CrPt2 in Immm, on the lattice of NbPt2; SOGGA; net moment: 0.62 μB/atom
Rb2VBr5 in I4mm; DFT-r2SCAN; net moment: 0.25 μB/atom
Fe2In in P-3m1, on the lattice of Fe2Al; DFT-PBEsol; net moment: 1.41 μB/atom
CuFeBr2I2 in P1, +2% biaxial strain in the (010) plane, other dimensions held; r²SCAN+rVV10; net moment: 0.00 μB/atom
Hf2TaTiO8 in C222; DFT-HSE06; net moment: 0.08 μB/atom
CrV2ZnN in P4/mmm; DFT (LDA) (remark: doubtful); net moment: 0.00 μB/atom
Eu2MgZnAl6 in C222; DFT-HSE06; net moment: 1.41 μB/atom
nickel thiogallate in C2/m, -1.5% biaxial strain in the (001) plane; HSE06+D3(BJ); net moment: 0.00 μB/atom
pyrochlore Y2V2O7, at 6 GPa; DFT-PBEsol; net moment: 0.18 μB/atom
uranium dialuminide in Fd-3m, +2.4% uniaxial strain along [001], other dimensions held; DFT-PBEsol; net moment: 0.81 μB/atom
NaFeCr2O8 in C2/m; B3PW91; net moment: 0.42 μB/atom
MnRh2S4 in Fd-3m; DFT (LDA); net moment: 0.00 μB/atom
Cd2CrAl3O8 in R-3m, on the lattice of Zn2CrAl3O8; DFT-r2SCAN; net moment: 0.21 μB/atom
Y5Mo2O12 in C2/m, +1.5% uniaxial strain along [100]; DFT-PBEsol; net moment: 0.05 μB/atom
Fe5Si in P-3m1, +1% biaxial strain in the (0001) plane; v2-sregTM; net moment: 1.63 μB/atom
FeCoPt6 in I4/mmm; DFT-PBEsol; net moment: 0.77 μB/atom
CoRu5Sn6 in C2/m, -2.4% biaxial strain in the (001) plane; DFT-r2SCAN; net moment: 0.35 μB/atom
CaMn3SiGe3O12 in R-3; DFT-HSE06 (remark: not the ground state); net moment: 0.75 μB/atom
Mn2Ga3 in P4/m, spins ferromagnetic; DFT-PBEsol; net moment: 0.97 μB/atom
iron monoboride in Cmcm, +1% uniaxial strain along [010]; r²SCAN-L; net moment: 0.72 μB/atom; vs expt.: unstrained FeB (Pnma): saturation moment per atom 0.56 μB (extrapolated to 0 K)
TaCo2Ni in I-4m2, +1.5% shear strain between [100] and [001]; WC; net moment: 0.40 μB/atom
Mn4C2PSe in P-6m2; DFT-r2SCAN; net moment: 1.31 μB/atom
Co3Ge2Te2 in R-3m; DFT (LDA); net moment: 0.00 μB/atom
trimanganese silicide in Pm-3n; rev-vdW-DF2; net moment: 0.40 μB/atom
AgRuNi2C in P4/mmm, on the lattice of MgRuNi2C; WC (remark: doubtful); net moment: 0.00 μB/atom
Cu2ZnTiS2Se2 in Ama2; DFT-PBEsol; net moment: 0.03 μB/atom
NaGdO2 in R-3m; HLE17; net moment: 1.75 μB/atom
Pb2MnReO6 in Fm-3m; DFT-PBEsol (remark: doubtful); net moment: 0.20 μB/atom
L10 iron palladium, spins parallel; LDA (VWN); net moment: 1.60 μB/atom; vs expt.: Fe0.5Pd0.5 (alloy, Fm-3m): saturation moment per atom 1.604 μB
Rb2AgRuF6 in Fm-3m; DFT-PBEsol; net moment: 0.10 μB/atom
MnFePtNi9 in P4mm; WC; net moment: 1.00 μB/atom
NpIr2Si2 in P4/nmm, +2.25% uniaxial strain along [001], other dimensions held; r²SCAN+SOC (remark: not the ground state); net moment: 0.71 μB/atom